monoclinic Ag2CO3 by HSE06 -> computed band gap 1.9 eV; vs lab value: band gap 2.5 eV (monoclinic)
hexagonal Zr2N2Se (#194) by DD-r2SCANH with spin-orbit coupling -> computed band gap 1.2 eV
α-Zn2V2O7 by DD-RSH-CAM with spin-orbit coupling -> computed band gap 5.7 eV
TlBaAg2Te4 (Cmcm), no spin by r2SCAN -> computed band gap 0.0 eV
Fe3Al2Si4 (Cmcm) by r2SCAN -> computed band gap 0.0 eV
cubic Nb3Sb2Te5 (#217) by HSE06 -> computed band gap 1.2 eV
NdH2Br (R-3m) by HSE06 (remark: 4f levels left out) -> computed band gap 2.5 eV
orthorhombic Ra3SnO4 (radium tin oxide) (#31) by HSE06 -> computed band gap 3.1 eV
orthorhombic BiNbO4 (bismuth niobium oxide) (#52), start: r²SCAN by GW (G₀W₀@r2SCAN) -> computed band gap 4.5 eV; vs lab value: band gap 3.08 eV (powder, diffuse reflectance)
PrSeF (P4/nmm) by r2SCAN+rVV10 (remark: 4f levels left out) -> computed band gap 1.3 eV
orthorhombic ordered Mg0.25Cd0.75S (#31) by HSE06+D3 -> computed band gap 2.9 eV
triclinic YWN2 (yttrium tungsten nitride) (#2) by HSE06 -> computed band gap 0.4 eV
tetragonal AgIn2AlSb2Te2 (#115) by HSE06 -> computed band gap 0.8 eV
tetragonal Li2CdTiO4 (lithium cadmium titanium oxide) (#121) by HSE06 -> computed band gap 4.5 eV
triclinic Mg8Hg8Si16BiAs31 (#1) by r2SCANh -> computed band gap 1.5 eV
monoclinic Ag16Zn8FeSn7Te8S24 (#8) by r2SCAN+rVV10 -> computed band gap 0.0 eV
trigonal Zr3TeCl7 (#164) by HSE06 -> computed band gap 1.1 eV
rhombohedral La15Cu16InO48 (lanthanum copper indium oxide) (#146) by r2SCAN+U -> computed band gap 0.6 eV
spinel CdAl2Se4 by G0W0 with spin-orbit coupling -> computed band gap 2.8 eV; vs lab value: CdAl2Se4 (I-4): band gap 3.08 eV (13 K, optical energy gap)
tetragonal Ba24GaV7O40 (barium gallium vanadium oxide) (#119) by r2SCAN+U -> computed band gap 0.6 eV
ZnAlPS (R3m), start: r²SCAN by GW (G₀W₀@r2SCAN) -> computed band gap 3.4 eV
monoclinic Cu3In2GaSe6 (copper indium gallium selenide) (#5) by HSEsol -> computed band gap 1.0 eV
trigonal SrZn4Te5 (strontium zinc telluride) (#156) by G0W0 with spin-orbit coupling -> computed band gap 1.7 eV
tetragonal Na2ZnSiS4 (#82) by r2SCAN -> computed band gap 3.9 eV